Simulation summary

Formula, Symmetry, Case, Method, Remark, Result, observed
Li2LuBiTe4, P2/m, -, r²SCAN, without LO-TO splitting, highest optical phonon frequency at Γ 198 cm-1, -
Sr2PdAuN, P4/mmm, -, HSE12, -, atomic volume 23 Å3/atom, -
Pb2CaMoO6, "C2/m, No. 12", on the lattice of Ba2CaMoO6, HSE06, without LO-TO splitting, highest optical phonon frequency at Γ 765 cm-1, -
InCu3O2, R-3m, at 15 GPa, HSE06, -, calculated bandgap energy 0.0 eV, -
CaO, "P6_3/mmc, No. 194", -, PET-OMat-S (machine-learned potential), -, direction-averaged lattice contribution to the thermal conductivity at 300 K 14.02 W m⁻¹ K⁻¹; in-plane (⊥ c) lattice thermal conductivity at 300 K 13.30 W m⁻¹ K⁻¹; c-axis component of the lattice thermal conductivity tensor at 300 K 15.46 W m⁻¹ K⁻¹; average lattice thermal conductivity of the isotopically pure crystal at 300 K 14.35 W m⁻¹ K⁻¹, "CaO (Fm-3m): thermal conductivity 14 W/(m K) (ceramic, pore-free)"
RbOsF6, R-3, on the lattice of KOsF6, AM05, -, magnetic moment per atom 0.4 μ_B/atom, -
Sc3AlAsS3, "Immm, No. 71", -, LDA, -, formation enthalpy -1.7 eV per atom, -
TaWCr2, "Fm-3m, No. 225", -, r²SCAN, -, bulk modulus K 270 GPa, -
Al5C3N, "P6_3mc, No. 186", "+1% uniaxial strain along [11-20], other dimensions held", vdW-DF3-opt2, -, strain energy E_s 1.102 meV per atom; uniaxial normal stress (compression negative) 3.189 GPa, -
Al5P2As2Bi, "R3m, No. 160", -, r2SCAN+D3(BJ)-ATM, -, electronic DOS in a window of about ±0.2 eV centered on the Fermi energy 0.050 states/eV per atom, -
Fe2Co2Al, "R-3m, No. 166", -, r²SCAN, without LO-TO splitting, highest optical phonon frequency at Γ 358 cm-1, -
CsBr, "P6_3/mmc, No. 194", started as P63/mmc, HSE06, -, calculated bandgap energy 5.0 eV, "CsBr (CsCl type, Pm-3m): band gap 7.3 eV (mostly low-temperature values)"
ScPtPdIn, F-43m, -, r²SCAN, -, calculated density 10.98 g cm⁻³; mean NN distance 2.830 angstrom; a-axis lattice constant 6.535 angstrom; average nearest-neighbor distance at the 12-coordinate Pt site 2.976 angstrom, -
WVS3Se, "P3m1, No. 156", -, rVV10, -, min. optical phonon freq. at Γ (imag. as negative) 27.75 cm-1, -
CaCuTeF, "P4/nmm, No. 129", -, r²SCAN, -, atomic volume 19 Å3/atom, -
ordered Sc0.625Ga0.375N, "Pmmm, No. 47", -, PBEsol, -, formation enthalpy -1.3 eV per atom, -
LaZn4In, "Cmmm, No. 65", -, r²SCAN, -, EPC constant λ 0.321; average distance an electron travels between collisions at 300 K 11.33 nm, -
CsScCdCl6, P312, -, LDA, -, polycrystalline shear modulus in the Voigt-Reuss-Hill approximation 6.11 GPa; Young's modulus E in the Hill approximation 16.66 GPa; elastic stiffness c11 35.42 GPa; elastic stiffness c12 20.52 GPa; elastic stiffness c13 17.14 GPa, -
ZrSb2, I4/mcm, -, HSE06, -, atomic volume 24 Å3/atom, ZrSb2 (Pnnm): volume 24.13 Å³/atom (diffraction)
Ta2W3N5, "P-6m2, No. 187", -, r²SCAN, -, formation enthalpy -0.6 eV per atom, -
Hf2ZrN, "Cmmm, No. 65", "+2.4% uniaxial strain along [010], other dimensions held", MACE-MPA-0 (machine-learned potential), without LO-TO splitting, highest optical phonon frequency at Γ 388 cm-1, -
SrTi2Pt2, "I4/mmm, No. 139", -, PBEsol, -, atomic volume 20 Å3/atom, -
RbKBr2F2, "Cmcm, No. 63", +1.5% biaxial strain in the (100) plane, MS2, -, calculated bandgap energy 2.6 eV, -
LiMgRhH6, "F-43m, No. 216", -, HSE06, -, calculated min. direct gap 5.147 eV, -